Calculated properties

| Compound | Symmetry | Case | Functional | Remark | Maximum zone-center phonon frequency (no LO-TO splitting) [cm⁻¹] | observed |
|---|---|---|---|---|---|---|
| tin diselenide | - | two-dimensional crystal, +1.5% biaxial strain in its plane | DFT (PBE) | without LO-TO splitting | 243 | - |
| Au₃Al₂GaSe₆ | No. 8 | - | PET-OMat-S (machine-learned potential) | without LO-TO splitting | 335 | - |
| 1T-TaS2 | P-3m1 | - | r2SCAN+rVV10 | without LO-TO splitting | 380 | TaS2 (2H, P63/mmc): highest zone-centre phonon 400 cm⁻¹ (Raman spectroscopy) |
| Ga2AsSb | P3m1 | on the lattice of Al2AsSb | WC | without LO-TO splitting | 250 | - |
| NiAs-type PtSb | P63/mmc | +2% biaxial strain in the (11-20) plane, other dimensions held | DFT (PBE) | without LO-TO splitting | 153 | - |
| silicon ditelluride | No. 72 | - | rev-vdW-DF2 | without LO-TO splitting | 386 | - |
| titanium arsenide | No. 225 | -4.5% biaxial strain in the (001) plane | PET-OMat-S (machine-learned potential) | without LO-TO splitting | 337 | - |
| HZO | No. 115 | +1% uniaxial strain along [110] | DFT (PBEsol) | without LO-TO splitting | 650 | - |
| Sc2In3B3N8 | Pm | - | MACE-MPA-0 (machine-learned potential) | without LO-TO splitting | 948 | - |
| KLaTi2O6 | Fm-3m | - | r2SCAN meta-GGA | without LO-TO splitting | 843 | - |
| Ge₃Si | No. 186 | - | Tersoff (force field) | without LO-TO splitting | 427 | - |
| WMoS₄ | - | two-dimensional crystal, +0.75% biaxial strain in its plane | DFT-LDA | without LO-TO splitting | 461 | - |
| CsCl-type LuHg | No. 221 | - | PET-MAD-S 1.6 (machine-learned potential) | without LO-TO splitting | 83 | - |
| zinc-blende beryllium selenide | - | - | DFT-LDA | without LO-TO splitting | 524 | BeSe (F-43m): highest zone-centre phonon 501 cm⁻¹ (film, Raman scattering) |
| wurtzite magnesium oxide | No. 186 | -1% biaxial strain in the (10-10) plane | rigid-ion Morse (force field) | without LO-TO splitting | 613 | unstrained MgO (rocksalt, Fm-3m): highest zone-centre phonon 396 cm⁻¹ (single crystal, 300 K, infrared spectroscopic ellipsometry) |
| PdF2-type magnesium fluoride | - | at 10 GPa | DFT (PBEsol) | without LO-TO splitting | 520 | MgF2 (P42/mnm) at ambient pressure: highest zone-centre phonon 515 cm⁻¹ (polarized Raman scattering at room temperature) |